Calculated properties

Calculations on Ba₈Cu₃Ag₃Zn₂ [P1] with hybrid DFT (HSE06) yield a calculated band gap of 0.00 eV.
Calculations on SrBi2O4 [C2/m] (-2% biaxial strain in the (100) plane) with HSE06+D3 yield a calculated band gap of 3.95 eV.
With DFT-PBEsol, we obtain for Nb3W3Mo2 [Cmm2] (+3% uniaxial strain along [100]) a calculated band gap of 0.00 eV.
With rVV10, we obtain for C6H4FN3 [Fdd2] a calculated band gap of 3.15 eV.
With HSE03, we obtain for Cd2InVAs4 [I-4] (remark: doubtful: the k-points may have missed a band edge, or a crossing of bands) a calculated band gap of 0.43 eV.
With HSEsol, we obtain for C₆H₁₂Te₂ [P-1] a calculated band gap of 1.51 eV.
Calculations on Ir₃Si₂ [P-3m1] (-1% (0001) biaxial strain) with hybrid DFT (HSE06) yield a calculated band gap of 0.00 eV.
With hybrid DFT (HSE06), we obtain for Ti2RhNiAg2Al2 [F222] a calculated band gap of 0.00 eV.
Calculations on rock-salt NaCl [Fm-3m] (+2.25% biaxial strain in the (110) plane, other dimensions held) with HSE06@PBE yield a calculated band gap of 6.24 eV. Experiment gives unstrained NaCl (rock-salt, Fm-3m) a band gap of 8.5 eV (approximate).
Calculations on PNO₂Cl₆ [C2/m] with HSE06+D3(BJ) yield a calculated band gap of 2.08 eV.
With hybrid DFT (HSE06), we obtain for Co₂Pd₂Cu [I4mm] a calculated band gap of 0.00 eV.
With BEEF-vdW, we obtain for InZr₄SnN₄ [Cm] a calculated band gap of 0.00 eV.
With DFT (r2SCAN), we obtain for C6H6BIO2 [P-1] (at 1 GPa) a calculated band gap of 3.53 eV.
With PBEsol+SOC, we obtain for SrCuTeO₆ [P-31c] a calculated band gap of 0.00 eV.
With SCAN, we obtain for Mn₃Sn₂O₂ [R-3m] a calculated band gap of 0.00 eV.
With hybrid DFT (HSE06), we obtain for Ba₂OHI [P1] a calculated band gap of 3.59 eV.
With PBEsol+DMFT, we obtain for Ca₂MoRuO₆ [C2/m] a calculated band gap of 0.00 eV.
Calculations on ScTi₅N₆ [C2/m] (at p = 8 GPa) with mTASK yield a calculated band gap of 0.00 eV.
Calculations on Nb₅Mo [Cmmm] with DFT (r2SCAN) yield a calculated band gap of 0.00 eV.
Calculations on IrNi₄ [Immm] with TASK yield a calculated band gap of 0.00 eV.
With hybrid DFT (HSE06), we obtain for Tl₂Te [P-3m1] (+1.5% (0001) biaxial strain) a calculated band gap of 0.48 eV.
With hybrid DFT (HSE06), we obtain for Pb2Hf7O16 [R-3] (+3.6% shear strain between [1-100] and [0001]) a calculated band gap of 4.48 eV.
Calculations on C₅H₁₀CdN₄O₄S₂ [P2₁2₁2₁] (at p = 2 GPa) with HSE06+D3(BJ) yield a calculated band gap of 5.22 eV.
Calculations on Li₂BaSiO₄ [I-42m] with HLE16 yield a calculated band gap of 6.76 eV.
Calculations on CO₂ [P4₂/mnm] (at p = 1 GPa) with DFT (LDA) yield a calculated band gap of 6.46 eV.
With hybrid DFT (HSE06), we obtain for PtPdCo₃ [Imm2] a calculated band gap of 0.00 eV.
Calculations on MnGeCl₄ [C2/m] with hybrid DFT (HSE06) yield a calculated band gap of 3.98 eV.
Calculations on LiYbAg₂Sb₂ [P-3m1] (biaxially strained by +3% in the (0001) plane, cell otherwise fixed) with hybrid DFT (HSE06) yield a calculated band gap of 0.00 eV.
With QSGW, we obtain for ordered RuSi₀.₅Ge₀.₅ [P2₁] (at the lattice parameters of Fe₂SiGe) (remark: doubtful) a calculated band gap of 0.48 eV. In experiments on unstrained RuSi0.5Ge0.5 (alloy, P213), the band gap is 0.2 eV (electrical transport).
Calculations on ordered Cs₀.₇₅Rb₀.₂₅Br [Im-3m] with DFT-PBEsol yield a calculated band gap of 4.18 eV.
With hybrid DFT (HSE06), we obtain for CuAl2-type Cr₂B (+2% [001] uniaxial strain) a calculated band gap of 0.00 eV. Experimentally, unstrained Cr2B (tetragonal, I4/mcm) has a band gap of 0 eV (metallic, no gap).
With hybrid DFT (HSE06), we obtain for CuZnGaSe3 [Cc] a calculated band gap of 1.42 eV.